Computed values

We ran r²SCAN on a Ni atom occupying a Cu lattice site (Ni_{Cu}) in orthorhombic BaCu2Al3 [Cmcm] (substitution level 1/8) and found that its lattice constant a is 10.90 Å, its lattice constant b is 8.037 Å, its lattice constant c is 5.185 Å, its mean distance from the doped site to its 8 nearest neighbours is 2.516 Å and its change in volume per atom is -0.730 %.
We ran GGA-PBEsol on a (0001)-oriented film of Mn3Fe (approximately 12 Å in thickness, {0001}-oriented with respect to the parent hexagonal axes) and found that its lattice constant a is 4.899 Å, its mean distance to the nearest neighbour is 2.325 Å and its height between the outermost atoms is 9.703 Å.
When Nb6Al7 [R-3m] is calculated with r²SCAN, the lattice constant a is 5.167 Å and the lattice constant c is 27.44 Å.
When trigonal MgLa3Al2 [P-3m1] is calculated with r²SCAN, the lattice constant a is 5.461 Å and the lattice constant c is 13.39 Å.
We ran r²SCAN on Cd substituting for Mg in MgMoN2 [P63/mmc] (1 in 8) and found that its lattice constant a is 2.922 Å, its lattice constant c is 10.66 Å, its mean distance from the doped site to its 6 nearest neighbours is 2.259 Å and its change in volume per atom is 2.234 %.
When monoclinic BiIn2SbTe6 [Cm] is calculated with r²SCAN+D3(BJ), the lattice constant a is 7.448 Å, the lattice constant b is 4.296 Å and the lattice constant c is 20.55 Å.
When an As atom occupying a Cu lattice site (As_{Cu}) in stannite Cu2HgSiTe4 (substitution level 1/8) is calculated with r²SCAN, the lattice constant a is 6.331 Å, the lattice constant c is 11.54 Å, the mean distance from the doped site to its 4 nearest neighbours is 2.852 Å and the change in volume per atom is 3.222 %.
When tetragonal Ba2CoAgN [P4/mmm] is calculated with r²SCAN, the lattice constant a is 5.797 Å and the lattice constant c is 3.528 Å.
When an As atom occupying a Nb lattice site (As_{Nb}) in L12 NbRu3 [Pm-3m] (substitution level 1/8) is calculated with r²SCAN, the lattice constant a is 3.865 Å, the mean distance from the doped site to its 12 nearest neighbours is 2.703 Å and the change in volume per atom is -0.537 %.
We ran r²SCAN+rVV10 on AlGeTe3 [Cmc21] and found that its lattice constant a is 4.051 Å, its lattice constant b is 21.55 Å, its lattice constant c is 6.910 Å, its density is 5.312 g/cm³, its mean distance to the nearest neighbour is 2.661 Å and its mean spacing of the layers is 10.77 Å.
We ran r²SCAN on half-Heusler MnRhSb and found that its lattice constant a is 6.101 Å. Measurements on MnRhSb (F-43m) find a = 6.145 Å (diffraction).
When triclinic Pt3Cu4Pb [P-1] is calculated with r²SCAN, the lattice constant a is 3.956 Å, the lattice constant b is 4.679 Å, the lattice constant c is 7.260 Å, the density is 14.92 g/cm³, the mean distance to the nearest neighbour is 2.629 Å and the mean distance from Pb to its 12 nearest neighbours is 2.798 Å.
When a P atom occupying a C lattice site (P_{C}) (site 2 of 2) in monoclinic Hf5C3Sn2 [C2/m] (substitution level 1/9) is calculated with r²SCAN, the lattice constant a is 5.830 Å, the lattice constant b is 3.367 Å, the lattice constant c is 17.19 Å, the mean distance from the doped site to its 6 nearest neighbours is 2.469 Å and the change in volume per atom is 2.495 %.
When tetragonal Ba2VO4 [I4/mmm] is calculated with r²SCAN, the lattice constant a is 4.034 Å, the lattice constant c is 13.05 Å, the density is 6.095 g/cm³, the mean distance to the nearest neighbour is 2.163 Å and the shortest distance between two atoms is 1.885 Å.
When a Ti atom occupying a Mn lattice site (Ti_{Mn}) (site 1 of 2) in hexagonal Mn4AuC2As [P-6m2] (substitution level 1/16) is calculated with r²SCAN, the lattice constant a is 3.000 Å, the lattice constant c is 12.24 Å, the mean distance from the doped site to its 3 nearest neighbours is 2.118 Å and the change in volume per atom is 0.958 %.
We ran r²SCAN on a Ti atom occupying an Al lattice site (Ti_{Al}) in NiAs-type AlP [P63/mmc] (substitution level 1/18) and found that its lattice constant a is 3.587 Å, its lattice constant c is 5.738 Å, its mean distance from the doped site to its 6 nearest neighbours is 2.532 Å and its change in volume per atom is 0.354 %.